Q: What does r2SCAN meta-GGA give for Al$_{5}$C$_{3}$Ga$_{7}$ (P1) (remark: doubtful: it includes the strain energy of another functional's geometry)?
A: The formation enthalpy is 0.27 eV per atom.

Q: What does DFT (PBE) give for BN$_{2}$Na$_{3}$ (P2$_{1}$/c)?
A: The formation enthalpy is -0.52 eV per atom.

Task: estimate the DFT (PBE) result for BInN$_{2}$ (Cm).
Answer: formation enthalpy 0.10 eV per atom

Q: What does rev-vdW-DF2 give for SnBiSbTe4 (C2/m)?
A: The formation enthalpy is -0.22 eV per atom.

Q: What does DFT (PBE) give for Ca2SnGe (Amm2)?
A: The formation enthalpy is -0.63 eV per atom.

Q: What does DFT (PBE) give for Al$_{2}$RhRu (P4/mmm)?
A: The formation enthalpy is -0.86 eV per atom.

Q: What does DFT-LDA give for ordered Sn$_{0.25}$Si$_{0.25}$Ge$_{0.5}$ (R3m) (remark: doubtful: it includes the strain energy of another functional's geometry)?
A: The formation enthalpy is 0.08 eV per atom.

Task: estimate the MACE-MPA-0 (machine-learned potential) result for pyrochlore La$_{2}$O$_{7}$Ti$_{2}$ (Fd$\bar{3}$m).
Answer: formation enthalpy -3.46 eV per atom

Task: estimate the SevenNet-l3i5 (machine-learned potential) result for GeHfO$_{8}$Si$_{2}$ (I$\bar{4}$m2).
Answer: formation enthalpy -2.48 eV per atom

Experiment gives MnP (Pnma) a formation enthalpy of -103.9 kJ/mol, or -0.5384 eV/atom (powder).
Q: What does DFT (PBE) give for orthorhombic MnP?
A: The formation enthalpy is -0.63 eV per atom.

Task: estimate the DFT (PBEsol) result for ordered In$_{0.8}$Al$_{0.2}$As$_{0.4}$Sb$_{0.6}$ (R3m) (remark: doubtful: it includes the strain energy of another functional's geometry).
Answer: formation enthalpy -0.10 eV per atom

As measured, AlN (hexagonal, P63mc) has a formation enthalpy of -318 kJ/mol (298 K).
Task: estimate the DFT-LDA result for zinc-blende AlN.
Answer: formation enthalpy -1.68 eV per atom